{"formula": "Cs4SiTe4", "sg": "P-43n", "xc": "r2SCAN+rVV10", "shear modulus [GPa]": 5, "elastic modulus [GPa]": 13}
{"formula": "rhombohedral iron tungsten oxide FeW6O12", "sg": "#146", "xc": "r²SCAN", "maximum local moment m_max [μ_B]": 3.38, "magnetic polarization J [T]": 0.00, "energy of the lowest non-ferromagnetic order relative to the ferromagnetic state [meV per magnetic atom]": -2}
{"formula": "cubic Cs4GeSe4", "sg": "#218", "xc": "r2SCAN+rVV10", "crystallographic density D_x [g/cc]": 4.25, "E_hull (compound itself excluded from the hull) [meV/atom]": -31, "crystal binding energy relative to isolated atoms [eV per atom]": 3.23}
{"formula": "3R-CuRhO2", "xc": "r2SCAN+U", "volume per atom [Å3/atom]": 11.7, "expt.": "volume 11.71 Å³/atom (diffraction)"}